Simulation summary

MgBe4Se4S (R3m), element: Mg by r2SCAN+rVV10, harmonic => r2SCAN wavenumber of the lowest Γ-point optical phonon (negative when imaginary) 51 cm-1, highest Γ-point phonon frequency without LO-TO splitting (r2SCAN) 607 cm-1, ω_min at cell-doubling q-points (r2SCAN, negative if imaginary) 24 cm-1, frequency of the leading phonon instability in r²SCAN (negative, 0 if no mode is unstable) 0 cm-1, r²SCAN maximum phonon frequency ω_max 620 cm-1, r²SCAN mean phonon frequency 309 cm-1
In4Ta4MoSe10 (P-3m1) by r2SCAN+rVV10, harmonic => r2SCAN wavenumber of the lowest Γ-point optical phonon (negative when imaginary) 5 cm-1, highest Γ-point phonon frequency without LO-TO splitting (r2SCAN) 289 cm-1, ω_min at cell-doubling q-points (r2SCAN, negative if imaginary) -280 cm-1, r2SCAN+vdW most imaginary phonon frequency (negative, or 0 if there are no imaginary modes) -280 cm-1, r²SCAN maximum phonon frequency ω_max 289 cm-1
Mn₈FeGe₇N₁₆ (P-4) by r2SCAN, harmonic => r2SCAN wavenumber of the lowest Γ-point optical phonon (negative when imaginary) 110 cm-1, highest Γ-point phonon frequency without LO-TO splitting (r2SCAN) 752 cm-1, ω_min at cell-doubling q-points (r2SCAN, negative if imaginary) 64 cm-1, r²SCAN maximum phonon frequency ω_max 752 cm-1, r²SCAN mean phonon frequency 392 cm-1, ratio of the frequencies just above and just below the lowest phonon gap in r2SCAN (1 for a gapless spectrum) 1.06
BeAl₂SiN₄ (I-4) by r2SCAN, harmonic => r2SCAN wavenumber of the lowest Γ-point optical phonon (negative when imaginary) 381 cm-1, highest Γ-point phonon frequency without LO-TO splitting (r2SCAN) 834 cm-1, ω_min at cell-doubling q-points (r2SCAN, negative if imaginary) 228 cm-1, frequency of the leading phonon instability in r²SCAN (negative, 0 if no mode is unstable) 0 cm-1, r²SCAN mean phonon frequency 577 cm-1, ratio of the frequencies just above and just below the lowest phonon gap in r2SCAN (1 for a gapless spectrum) 1
(SF3)(BF4) (R3m) by r2SCAN+rVV10, harmonic => r2SCAN wavenumber of the lowest Γ-point optical phonon (negative when imaginary) 16 cm-1, highest Γ-point phonon frequency without LO-TO splitting (r2SCAN) 1133 cm-1, ω_min at cell-doubling q-points (r2SCAN, negative if imaginary) 22 cm-1, frequency of the leading phonon instability in r²SCAN (negative, 0 if no mode is unstable) 0 cm-1, r²SCAN maximum phonon frequency ω_max 1187 cm-1, r²SCAN mean phonon frequency 426 cm-1
Ba₃Al₂ThO₈ (P2₁) by r2SCAN, harmonic => r2SCAN wavenumber of the lowest Γ-point optical phonon (negative when imaginary) 56 cm-1, highest Γ-point phonon frequency without LO-TO splitting (r2SCAN) 797 cm-1, ω_min at cell-doubling q-points (r2SCAN, negative if imaginary) 34 cm-1, frequency of the leading phonon instability in r²SCAN (negative, 0 if no mode is unstable) 0 cm-1, r²SCAN maximum phonon frequency ω_max 817 cm-1, r²SCAN mean phonon frequency 320 cm-1
Ga3O4 (C2/m) by r2SCAN, harmonic => r2SCAN wavenumber of the lowest Γ-point optical phonon (negative when imaginary) 75 cm-1, highest Γ-point phonon frequency without LO-TO splitting (r2SCAN) 783 cm-1, ω_min at cell-doubling q-points (r2SCAN, negative if imaginary) 35 cm-1, frequency of the leading phonon instability in r²SCAN (negative, 0 if no mode is unstable) 0 cm-1, r²SCAN maximum phonon frequency ω_max 784 cm-1, r²SCAN mean phonon frequency 378 cm-1
β-Zn2P2O7 (C2/m) by r2SCAN, harmonic => r2SCAN wavenumber of the lowest Γ-point optical phonon (negative when imaginary) 78 cm-1, highest Γ-point phonon frequency without LO-TO splitting (r2SCAN) 1121 cm-1, ω_min at cell-doubling q-points (r2SCAN, negative if imaginary) -59 cm-1, frequency of the leading phonon instability in r²SCAN (negative, 0 if no mode is unstable) -59 cm-1, r²SCAN maximum phonon frequency ω_max 1223 cm-1
Li₂SiO₃ (C2/m) by r2SCAN, harmonic => r2SCAN wavenumber of the lowest Γ-point optical phonon (negative when imaginary) 201 cm-1, highest Γ-point phonon frequency without LO-TO splitting (r2SCAN) 820 cm-1, ω_min at cell-doubling q-points (r2SCAN, negative if imaginary) 115 cm-1, frequency of the leading phonon instability in r²SCAN (negative, 0 if no mode is unstable) 0 cm-1, r²SCAN maximum phonon frequency ω_max 953 cm-1, r²SCAN mean phonon frequency 493 cm-1
Ba₂HfZrO₆ (Fm-3m) by r2SCAN, harmonic => r2SCAN wavenumber of the lowest Γ-point optical phonon (negative when imaginary) 43 cm-1, highest Γ-point phonon frequency without LO-TO splitting (r2SCAN) 808 cm-1, ω_min at cell-doubling q-points (r2SCAN, negative if imaginary) 82 cm-1, frequency of the leading phonon instability in r²SCAN (negative, 0 if no mode is unstable) 0 cm-1, r²SCAN maximum phonon frequency ω_max 808 cm-1, r²SCAN mean phonon frequency 280 cm-1
In₄AsSe (P-3m1) by r2SCAN+rVV10, harmonic => r2SCAN wavenumber of the lowest Γ-point optical phonon (negative when imaginary) 59 cm-1, highest Γ-point phonon frequency without LO-TO splitting (r2SCAN) 150 cm-1, ω_min at cell-doubling q-points (r2SCAN, negative if imaginary) 32 cm-1, frequency of the leading phonon instability in r²SCAN (negative, 0 if no mode is unstable) 0 cm-1, r²SCAN maximum phonon frequency ω_max 173 cm-1, r²SCAN mean phonon frequency 94 cm-1
CsTlAg₂I₄ (P4/mcc), element: Ag by r2SCAN+rVV10, harmonic => r2SCAN wavenumber of the lowest Γ-point optical phonon (negative when imaginary) 25 cm-1, highest Γ-point phonon frequency without LO-TO splitting (r2SCAN) 129 cm-1, ω_min at cell-doubling q-points (r2SCAN, negative if imaginary) 19 cm-1, frequency of the leading phonon instability in r²SCAN (negative, 0 if no mode is unstable) 0 cm-1, r²SCAN maximum phonon frequency ω_max 129 cm-1, r²SCAN mean phonon frequency 64 cm-1
tetragonal GeO₂ by r2SCAN+rVV10, harmonic => r2SCAN wavenumber of the lowest Γ-point optical phonon (negative when imaginary) 162 cm-1, highest Γ-point phonon frequency without LO-TO splitting (r2SCAN) 863 cm-1, ω_min at cell-doubling q-points (r2SCAN, negative if imaginary) 135 cm-1, frequency of the leading phonon instability in r²SCAN (negative, 0 if no mode is unstable) 0 cm-1, r²SCAN maximum phonon frequency ω_max 863 cm-1, r²SCAN mean phonon frequency 459 cm-1 [measured: highest zone-centre phonon = 870 cm⁻¹ (rutile, single crystal, nonpolarized backscattering Raman)]
CrTiN₂ (R-3m) by r2SCAN, harmonic => r2SCAN wavenumber of the lowest Γ-point optical phonon (negative when imaginary) 200 cm-1, highest Γ-point phonon frequency without LO-TO splitting (r2SCAN) 646 cm-1, ω_min at cell-doubling q-points (r2SCAN, negative if imaginary) 161 cm-1, frequency of the leading phonon instability in r²SCAN (negative, 0 if no mode is unstable) 0 cm-1, r²SCAN maximum phonon frequency ω_max 646 cm-1, r²SCAN mean phonon frequency 395 cm-1
HgCd₃As₂I₃ (Pa-3), element: Hg by r2SCAN, harmonic => r2SCAN wavenumber of the lowest Γ-point optical phonon (negative when imaginary) 4 cm-1, highest Γ-point phonon frequency without LO-TO splitting (r2SCAN) 263 cm-1, ω_min at cell-doubling q-points (r2SCAN, negative if imaginary) 15 cm-1, frequency of the leading phonon instability in r²SCAN (negative, 0 if no mode is unstable) 0 cm-1, r²SCAN maximum phonon frequency ω_max 263 cm-1, r²SCAN mean phonon frequency 95 cm-1
tetragonal LaC₂ (I4/mmm) by r2SCAN, harmonic => r2SCAN wavenumber of the lowest Γ-point optical phonon (negative when imaginary) 282 cm-1, highest Γ-point phonon frequency without LO-TO splitting (r2SCAN) 1690 cm-1, ω_min at cell-doubling q-points (r2SCAN, negative if imaginary) 84 cm-1, frequency of the leading phonon instability in r²SCAN (negative, 0 if no mode is unstable) 0 cm-1, r²SCAN maximum phonon frequency ω_max 1690 cm-1, r²SCAN mean phonon frequency 396 cm-1